* MgCdSTe in P3m1: PET-OMAD-S (machine-learned potential) min. optical phonon freq. at Γ (imag. as negative) 38.02 cm-1
* B2 NiIn: DFT-PBE formation energy per atom -0.10 eV atom⁻¹; vs experimental value: NiIn (P6/mmm): formation enthalpy = -47.3 kJ/mol (at 298 K)
* CuAu-ordered InGaSb2 in P-4m2, +2% (001) biaxial strain, out-of-plane dimension fixed: DFT (LDA) E_strain 8.275 meV per atom, average of the two in-plane principal stresses (tension taken as positive) 2.046 GPa
* Sr2Cr2Ti4O13 in C2/m: PBE+U atomic volume 12.6 Å³/atom
* KBiHf2O6 in Amm2, -1.5% biaxial strain in the (100) plane: DFT-PBE calculated smallest valence-to-conduction band gap at the same k-point 3.989 eV
* MgZnO2 in R3m, -1.5% isotropic strain within the (0001) plane: DFT-PBE atomic volume 12.0 Å³/atom
* Ge2As2O5 in P-3m1, on the lattice of Ge2Sb2O5: rev-vdW-DF2 calculated bandgap energy 0.00 eV
* Si5C3Ge2 in R3m: PET-OMAD-S (machine-learned potential) atomic volume 13.8 Å³/atom
* Na3Zr3In2C2 in P-4m2: MACE-MPA-0 (machine-learned potential) (remark: without LO-TO splitting) highest optical phonon frequency at Γ 453 cm-1
* Sn4SiGe3 in Cm, -3% isotropic strain within the (001) plane: DFT-PBEsol unit cell dimension a 15.46 Å, b lattice parameter 4.148 Å, cell parameter along the c axis 7.493 Å, crystallographic density D_x 5.535 g/cm³, average distance from each atom to its closest neighbor 2.524 Å, minimum first-shell distance around Si 2.427 Å
* Mn6GaGe in P4/mmm: PET-OMat-S (machine-learned potential) bulk modulus K 143 GPa
* monoclinic KO3Cl in P21/m: r²SCAN+D4 atomic volume 16.6 Å³/atom; vs experimental value: volume = 17.05 Å³/atom (diffraction)